Q: What does PET-OMat-S (machine-learned potential) give for Nb2IrCo3 (space group R-3m)?
A: The G_VRH is 109.3 GPa, the modulus of elasticity (Hill average) is 283.2 GPa, the elastic stiffness c11 is 384.5 GPa, the elastic stiffness c12 is 151.5 GPa, the elastic stiffness c13 is 164.8 GPa and the elastic stiffness c33 is 341.3 GPa.

Q: What does HSE06 hybrid DFT give for BaLa2O2 (space group I4/mmm)?
A: The heat of formation is -2.3 eV per atom.

Task: estimate the HSE06 hybrid DFT result for Cs3LaY2S6 (space group Cm) (remark: doubtful).
Answer: me* 0.56 m_0

Q: What does r2SCAN meta-GGA give for lead diselenide (PbSe2) (space group I4/mcm) (under uniaxial strain of -0.75% in the [100] direction)?
A: The energy relative to the unstrained structure is 0.114 meV/atom and the stress along the uniaxial loading direction (positive for tension) is -0.195 GPa.

Task: estimate the DFT (PBEsol) result for β-NaFeO2-type magnesium silicon nitride (+2.4% strain along the [100] axis, no transverse cell relaxation).
Answer: low-frequency dielectric constant 9
When unstrained MgSiN2 (Pna21) is measured, the static permittivity is 9.5 (powder).

Q: What does DFT (PBEsol) give for Sr2ZnO3 (space group Immm)?
A: The min. optical phonon freq. at Γ (imag. as negative) is -93.73 cm⁻¹.

Task: estimate the r2SCAN meta-GGA result for LiRh2Ge (space group Fm-3m) (lattice fixed to that of LiCu2Ge).
Answer: average nearest-neighbor distance ⟨dNN⟩ 2.526 Å and mean distance between the rhodium site and the 8 closest atoms 2.526 Å

Q: What does optB88-vdW give for TaZnRhAl (space group F-43m) (remark: doubtful: it includes the strain energy of another functional's geometry)?
A: The heat of formation is -0.3 eV per atom.

Task: estimate the revTPSS result for Hf2V3Pt (space group R-3m).
Answer: density of electronic states g(E) within roughly 0.2 eV on either side of the Fermi level 0.826 states/eV per atom

Task: estimate the TASK result for NiTi (space group P21/m) (-2% uniaxial strain along [100]).
Answer: calculated Eg 0.0 eV
When unstrained NiTi (martensite, P21/m) is measured, the band gap is 0 eV (metallic, no gap).

Task: estimate the HSE06 hybrid DFT result for W3TiC4 (space group Amm2).
Answer: density of electronic states g(E) within roughly 0.2 eV on either side of the Fermi level 0.365 states/eV per atom

Task: estimate the HSE06 hybrid DFT result for Ca2PdN2 (space group I4/mmm).
Answer: density of electronic states g(E) within roughly 0.2 eV on either side of the Fermi level 0.709 states/eV per atom

Task: estimate the DFT (PBEsol) result for YZrTe (space group P4/nmm).
Answer: heat of formation -0.9 eV per atom

Q: What does r²SCAN+D3(BJ) give for In3Ga3S3TeSe2 (space group P31m)?
A: The hole eff. mass (directional harmonic avg.) is 0.411 m_0, the max. Γ phonon freq. (computed cell) is 296.1 cm⁻¹ and the energy of mixing ΔE_mix (reference states: InGaSSe and InGaSTe, both in space group P3m1) is -1.190 meV/atom.

Q: What does PBEsol0+SOC give for cooperite (platinum(II) sulfide) (remark: without LO-TO splitting)?
A: The highest Γ-point phonon frequency is 495 cm⁻¹.

Task: estimate the HSE06+D3(BJ) result for ScSeF (space group C2/m) (lattice fixed to that of InSeF) (remark: without LO-TO splitting).
Answer: highest Γ-point phonon frequency 423 cm⁻¹